## Nb2MoO8 (P1), (001) in-plane biaxial strain of +0.8%
SevenNet-l3i5 (machine-learned potential) results
volume: 15 Å3/atom

## Sb2Se2Te (R-3m)
r2SCAN results
calculated minimum vertical band gap: 0.583 eV

## RbScTe2 (R-3m)
PBEsol results
remark: doubtful
static relative permittivity: 16

## BaMg2N2 (P-3m1), at 3 GPa
r2SCAN results
a: 3.632 angstrom
c lattice constant: 6.647 angstrom
D_calc: 4.677 g cm⁻³
mean nearest-neighbour (NN) spacing: 2.308 angstrom
shortest center-to-vertex distance in the Mg coordination polyhedron: 2.168 angstrom
longest Mg bond length in the first coordination shell: 2.185 angstrom

## Zn2SeTe (P3m1)
HISS+SOC results
calculated bandgap: 1.5 eV
lab value: ZnSe0.5Te0.5 (alloy, F-43m): band gap 2.3 eV

## CaIn2PbI3Br3 (P1)
r²SCAN+SOC results
remark: doubtful
electron effective mass m*: 1.30 m0

## CsCu2BiCl6 (R-3), uniaxially strained by -3% along [0001]
vdW-DF3-opt1 results
calculated minimum vertical band gap: 2.010 eV

## MgHg3SeTe3 (Cm)
HSE06 results
calculated bandgap: 0.4 eV

## CaCuPN (P4/nmm)
vdW-DF-cx results
average DOS within approximately ±0.2 eV of the Fermi level: 0.188 states/eV per atom

## SnPb2SiO8 (P2/m)
MACE-MPA-0 (machine-learned potential) results
remark: without LO-TO splitting
maximum zone-center phonon frequency (no LO-TO splitting): 751 1/cm

## Mg4ZnCu3 (P4/mmm)
WC results
average DOS within approximately ±0.2 eV of the Fermi level: 0.270 states/eV per atom

## PbSi3CGe3 (Pmm2)
r2SCAN results
calculated bandgap: 0.0 eV

## SrGaTaSe5 (C2/c)
M05-2X results
calculated minimum vertical band gap: 2.459 eV

## Y6In3PN2 (C2/m), on the lattice of Sc6In3PN2
r2SCAN results
mean nearest-neighbour (NN) spacing: 2.515 angstrom
⟨d_NN⟩ (Y site, 3-fold coordination): 2.405 angstrom

## MnIrTe (F-43m)
PBEsol results
E_f: 0.0 eV per atom

## Ti3InB4 (Pmmm)
PBEsol results
average DOS within approximately ±0.2 eV of the Fermi level: 0.413 states/eV per atom
Voigt–Reuss–Hill shear modulus: 145.5 GPa
E_Hill: 344.2 GPa
Poisson's ratio ν_H in the Hill approximation: 0.183
longitudinal sound velocity v_l (polycrystalline): 8.036 km s⁻¹
transverse acoustic velocity v_T in polycrystalline form: 5.005 km s⁻¹

## In2GaN3 (P-3m1), (0001) in-plane biaxial strain of +2%
PBEsol results
remark: without LO-TO splitting
maximum zone-center phonon frequency (no LO-TO splitting): 531 1/cm

## Hf2Zr2N3 (I4/mmm)
MACE-MPA-0 (machine-learned potential) results
volume: 14 Å3/atom

## Na2Cu2ZrTe4 (C2/m)
SevenNet-0 (machine-learned potential) results
min. optical phonon freq. at Γ (imag. as negative): 21.11 1/cm

## SbTe2Se3 (Pm)
HSE06 results
remark: doubtful: it relaxed to a cell whose proportions differ from the given one's by over 8%
average DOS within approximately ±0.4 eV of the Fermi level: 0.344 states/eV per atom
highest phonon frequency at q = 0 for the cell used in the calculation: 203.8 1/cm
mixing energy relative to SbTe5 and SbSe5 in the P2/m structure: -42.83 meV/atom

## ordered Na0.75Li0.25H (Pm-3m)
LDA results
incompressibility: 30 GPa

## cubic ceric oxide, (111) in-plane biaxial strain of +0.5%
PET-OMat-S+D3(BJ) (machine-learned potential) results
volume: 13 Å3/atom
lab value: unstrained CeO2 (Fm-3m): volume 13.18 Å³/atom (298 K, diffraction)

## Na2InGaSe4 (I-4)
WC results
hole eff. mass (directional harmonic avg.): 0.471 m0

## MgRhCu2 (P4/mmm)
PBEsol results
intrinsic resistivity at 300 K: 8 μΩ·cm